How well do first-principles methods describe La3Sn7 (Cmmm)?

### Volume
| source | value | notes |
|---|---|---|
| experiment | 28.15 Å³/atom | 293 K, diffraction |
| LDA | 26.72 Å³/atom | calculated |
| PET-MAD-S 1.6 (machine-learned potential) | 28.39 Å³/atom | calculated |
| r²SCAN | 28.86 Å³/atom | calculated |
| PBE | 28.83 Å³/atom | calculated |
| PBEsol | 27.4 Å³/atom | calculated |
| PET-OMat-S (machine-learned potential) | 28.8 Å³/atom | calculated |